DFT results

As measured, MnBi2Te4 (R-3m) has a volume of 31.69 Å³/atom (diffraction).
Q: What does DFT-LDA give for MnBi2Te4 (R-3m)?
A: The volume is 30.1 Å³/atom.